First-principles data

r2SCAN+rVV10 gives a neutral vacancy on the Sn sublattice (site 1 of 2) in hafnium tin oxide (HfSn3O8) [C222, No. 21] (calculated in a cell of 36 atoms) a total magnetic moment per cell of 4 μB and a largest local spin magnetic moment μ_spin of 0.757 μB. PET-MAD-S 1.6+D3(BJ) (machine-learned potential) predicts that a sheet of In2SeS [Cm] (1 layer) has a cleavage energy E_cl of 0.3 J m⁻². PBEsol predicts that ruthenia (001) [P42/mnm, No. 136] (slab thickness = 6.2 Å) has a mean NN distance of 1.855 Å, a vertical distance between the film's topmost and bottommost nuclei of 4.525 Å and a smallest interatomic separation of 1.820 Å. PBEsol predicts that ordered TaAs1.5P0.5 (010) [Cm, No. 8] (slab thickness = 8.3 Å) has a WF of 4.7 eV. LDA gives a neutral O interstitial in TaSiAs [P4/nmm] (24-atom cell, from the pure elements) (remark: doubtful: it includes the strain energy of another functional's geometry) a formation enthalpy of -0.9 eV. LAK gives barium cuprate [Cmcm, No. 63] a density of electronic states g(E) within roughly 0.4 eV on either side of the Fermi level of 0.179 states/eV per atom. HSE06@PBE gives a 2D sheet of ordered InTe0.5Se0.5 [R3m, No. 160] (N = 2 layers) a theoretical smallest direct gap of 1.395 eV. LDA gives FeCl2 [P42/mnm] (remark: not the ground state) a magnetization M of 1.3 Bohr magnetons per atom. As measured, FeCl2 (R-3m) has a saturation moment per atom of 1.467 μB (single crystal, in a saturating field, 4.2 K, saturation magnetisation above the metamagnetic transition).